HSE06 predicts that the (110) surface of RhPdZnAl (P4mm, #99) (6.4 Å film) (remark: doubtful: it includes the strain energy of another functional's geometry) has a surface energy of 1.7 J/m².
r2SCAN predicts that a manganese atom occupying a germanium lattice site (Mn_Ge) (site 1 of 5) in Ge7C (Pmm2, #25) (1 in 56) has a lattice constant a of 3.787 Å, a lattice constant b of 7.720 Å, a lattice constant c of 5.394 Å, a mean distance from the doped site to its 4 nearest neighbours of 2.451 Å and a change in volume per atom of -0.184 %.
HSE06 gives an indium atom occupying a tin lattice site (In_Sn) in Ca3PtGa3Sn2 (P31m, #157) (1 in 6) a substitution energy of 0.6 eV.
vdW-DF3-opt1 predicts that S substituting for N (site 4 of 6) in TiVW4N6 (Pm) (1 in 12) has a density of states within about 0.4 eV of the Fermi level of 0.461 states/eV per atom.
r2SCAN predicts that NaGdCoWO6 (P21, #4) has a density of states within about 0.4 eV of the Fermi level of 0.014 states/eV per atom and a largest spin moment on one atom of 6.920 μB.
SCAN gives an indium atom occupying a tin lattice site (In_Sn) in SnGe9Si2 (P-4m2, #115) (1 in 4) (remark: doubtful: it includes the strain energy of another functional's geometry) a substitution energy of 0.0 eV.
PET-OMAD-S (machine-learned potential) gives Pb substituting for In in ScZrIn (P63/mmc) (1 in 12) a substitution energy of -0.1 eV.
BEEF-vdW gives a neutral vacant silver site (Va_Ag) (next to 10 Ag and 2 Al) in Ag7Al (C2/m, #12) (32-atom cell) a density of states within about 0.4 eV of the Fermi level of 0.294 states/eV per atom.
r2SCAN+rVV10 predicts that a neutral cobalt self-interstitial (Co_i) in CoSe (P-3m1, #164) (36-atom cell, Co-rich) has a formation energy of 1.2 eV.
DD-r2SCANH predicts that S substituting for O (site 1 of 4) in La3GaO6 (Cmc21) (1 in 24) has a computed widest gap near the Fermi level of 6.133 eV and a computed gap between filled and empty levels of 6.133 eV.
r2SCAN+D3(BJ) predicts that InBiS (C2/m, #12) has a hole mass (harmonic mean over directions) of 0.223 m_e.
PBEsol+DMFT gives BaCuTeO6 (P312, #149) a largest lasting moment of a d shell in the paramagnet of 0.244 μB, a largest instantaneous moment of a d shell of 0.977 μB and a mass enhancement of the quasiparticles of 1.254.
MACE-MPA-0 (machine-learned potential) gives GdBiSO2 (Cm, #8) (remark: doubtful: the cell and its end members may not have kept one structure) an energy of mixing from GdBiO3 and GdBiS3 in the Cm structure of 93.16 meV/atom.
PET-OMAD-S (machine-learned potential) gives LiIn2BiSe2 (I-4m2, #119) a volume of 29 Å³ per atom.
vdW-DF2 gives PtAu2 (P-3m1, #164) (remark: doubtful: it includes the strain energy of another functional's geometry) a formation energy of 0.2 eV per atom.
HSE06 gives Zr2N2O (C2/m) a formation energy of -2.2 eV per atom.
HSE06 gives As substituting for S (next to 2 La, 3 Tl and 1 Y) in LaYTl2S4 (P2/m) (1 in 16) (remark: doubtful: the moment doesn't fit the electron count, so bands are partly filled on this k-mesh) a computed widest gap near the Fermi level of 1.648 eV, a computed gap between filled and empty levels of 0.000 eV, a net spin moment of the cell of 0.751 μB and a largest spin moment on one atom of 0.326 μB.
vdW-DF3-opt1 gives the (10-10) surface of LaPd2Ga (P63/mmc, #194) (3.8 Å film) (remark: doubtful: it includes the strain energy of another functional's geometry) a surface energy of 1.6 J/m².
r2SCAN+rVV10 predicts that Mn substituting for Co in Rb2CoSe2 (Ibam) (1 in 6) (remark: not the ground state) has a net spin moment of the cell of 20 μB and a largest spin moment on one atom of 4.428 μB.
PBEsol gives CsCo3O6 (C2/m, #12) a bulk modulus of 72 GPa.
r2SCAN+D3(BJ) gives ZrMo2ReS8 (Pmm2, #25) a lattice constant a of 3.277 Å, a lattice constant b of 12.01 Å and a lattice constant c of 5.672 Å.
PBEsol predicts that AgBO2 (I-42d, #122) (remark: doubtful) has a hole mass (harmonic mean over directions) of 2.328 m_e.
r2SCAN predicts that the (001) surface of Pd4Te (P-421c, #114) (5.7 Å film) has a density of states within about 0.2 eV of the Fermi level of 0.735 states/eV per atom.
HISS+SOC predicts that the (110) surface of Ta2SnO6 (C2/m, #12) (10.6 Å film) (remark: doubtful: it includes the strain energy of another functional's geometry) has a surface energy of 0.6 J/m².
HISS gives an yttrium atom occupying a hafnium lattice site (Y_Hf) in Hf4AlP (P4/mcc, #124) (1 in 16) a density of states within about 0.4 eV of the Fermi level of 0.440 states/eV per atom.
HSE06 predicts that the (11-20) surface of MgSn2As2 (R-3m, #166) (6.1 Å film) has a computed band gap of 0.9 eV.
LDA gives UBiTe (P4/nmm, #129) a magnetic moment of 0.9 μB per atom. In experiments on UBiTe (P4/nmm), the saturation moment per atom is 0.7333 μB (single crystal, along c, 2 K, VSM magnetisation against field).
vdW-DF gives the (010) surface of wolframite NiWO4 (11.2 Å film) (remark: not the ground state; doubtful: it includes the strain energy of another functional's geometry) a surface energy of 0.9 J/m².
vdW-DF-cx predicts that ZnTa2N4 (Fd-3m, #227) has a computed widest gap near the Fermi level of 0.257 eV and a computed gap between filled and empty levels of 0.257 eV.
r2SCAN+SOC predicts that the (0001) surface of YF3 (P-3c1, #165) (10.4 Å film) has a surface energy of 0.6 J/m².
r2SCAN+rVV10 gives W4Te3Se9 (P1) a formation energy of -0.2 eV per atom.
PBEsol predicts that the (010) surface of Cu2GeS2Se (Imm2, #44) (11.2 Å film) has a density of states within about 0.2 eV of the Fermi level of 0.050 states/eV per atom.